Calculated properties

CuSbCl4 [C2/m, no. 12]
functional: PET-OMAD-S+D3(BJ) (machine-learned potential)
remark: without LO-TO splitting
top optical phonon: 253 cm-1

YSc3Al2N6 [C2, no. 5], +2% biaxial strain in the (001) plane
functional: PBEsol
hole mass (harmonic mean over directions): 0.399 m_e

Zr2Mn3Ge [Ama2, no. 40]
functional: PBE
largest spin moment on one atom: 1.500 μB

ordered AlP0.5As0.5 [P3m1, no. 156], +1% uniaxial strain along [0001]
functional: HSE06@PBE
calculated band gap: 1.88 eV

CuGaCl2Br2 [Cm, no. 8]
functional: LDA
lowest optical phonon at the zone centre (negative if imaginary): 45.35 cm⁻¹

Ga2O3 [R3m, no. 160]
functional: PBEsol
remark: without LO-TO splitting
top optical phonon: 699 cm-1
experiment: Ga2O3 (beta (monoclinic), C2/m): highest zone-centre phonon = 766.2 cm⁻¹ (single crystal, Raman spectroscopy)

ScAlO3 [Cm, no. 8]
functional: PBE
volume: 11.4 Å³/atom
experiment: ScAlO3 (Pnma): volume = 9.30 Å³/atom (283 K, diffraction)

Mg4HfSnO8 [P2/m, no. 10]
functional: SevenNet-l3i5 (machine-learned potential)
shear modulus (Hill average): 70.37 GPa
Young's modulus (Hill average): 179.0 GPa
Poisson's ratio (Hill average): 0.272
longitudinal speed of sound in a polycrystal: 6.472 km/s
transverse speed of sound in a polycrystal: 3.623 km/s
elastic Debye temperature: 531.0 K

Sb2SeTe2 [C2/m]
functional: LDA
energy of formation: -0.08 eV/atom

TiMoIr3Co3 [P-4m2], +2% biaxial strain in the (001) plane
functional: PBEsol
lattice constant a: 3.787 Å
lattice constant c: 7.269 Å
density: 14.29 g/cm³
mean distance to the nearest neighbour: 2.599 Å
shortest distance from Ir to its first shell of neighbours: 2.584 Å
longest distance from Ir to its first shell of neighbours: 2.679 Å

Co3Pd [P-6m2, no. 187]
functional: SevenNet-0 (machine-learned potential)
bulk modulus: 175 GPa

PtSiCSn [P3m1, no. 156], at 12 GPa
functional: PBE
lattice constant a: 3.184 Å
lattice constant c: 13.90 Å
density: 9.631 g/cm³
mean distance to the nearest neighbour: 2.102 Å
shortest distance from Sn to its first shell of neighbours: 2.070 Å
longest distance from Sn to its first shell of neighbours: 2.720 Å

Ge8SSe3Te4 [Pm], +2.4% uniaxial strain along [010]
functional: rev-vdW-DF2
hole mass (harmonic mean over directions): 0.312 m_e
energy relative to the unstrained cell: 2.022 meV/atom
uniaxial stress, positive in tension: 1.146 GPa

ordered Mg0.75Zn0.25Ge0.5Si0.5N2 [P1, no. 1]
functional: PBE
remark: doubtful: it includes the strain energy of another functional's geometry
energy of formation: -0.73 eV/atom

Rb4SnO4 [P-1, no. 2]
functional: PBEsol0
calculated smallest direct gap: 4.396 eV

AlPO4 [Pnma]
functional: PBEsol
calculated smallest direct gap: 5.517 eV

chalcopyrite LiInSe2 [I-42d, no. 122]
functional: SevenNet-0 (machine-learned potential)
volume: 27.1 Å³/atom

ordered AlSe0.75S0.25 [P3m1, no. 156], +1.6% biaxial strain in the (0001) plane, other dimensions held
functional: PBEsol+D3(BJ)
energy relative to the unstrained cell: 4.636 meV/atom
mean in-plane stress, positive in tension: 1.928 GPa

B2 RhAl [Pm-3m, no. 221], at 3 GPa
functional: PBE
density of states within about 0.2 eV of the Fermi level: 0.282 states/eV per atom
mean Fermi velocity: 5.591 10⁵ m/s

ScSb3STe5 [R3m, no. 160]
functional: MACE-MPA-0+D3(BJ) (machine-learned potential)
volume: 29.2 Å³/atom

rutile SnO2 [P42/mnm], at 4 GPa
functional: PBEsol
remark: without LO-TO splitting
top optical phonon: 758 cm-1
experiment: SnO2 (rutile (cassiterite), P42/mnm) at ambient pressure: highest zone-centre phonon = 773 cm⁻¹ (Raman)

W2MoS3Se3 [Cm, no. 8], +1.6% biaxial strain in the (001) plane, other dimensions held
functional: GFN1-xTB (tight binding)
calculated smallest direct gap: 1.659 eV

Al3AsSb2 [Cc]
functional: SCAN
remark: doubtful: it includes the strain energy of another functional's geometry
energy of formation: -0.32 eV/atom

AuAg2Sb3 [Fmm2]
functional: PBEsol
density: 9.887 g/cm³
mean distance to the nearest neighbour: 2.822 Å
lattice constant a: 5.571 Å
lattice constant b: 10.23 Å
lattice constant c: 9.174 Å
mean distance from the Sb site to its 15 nearest neighbours: 3.352 Å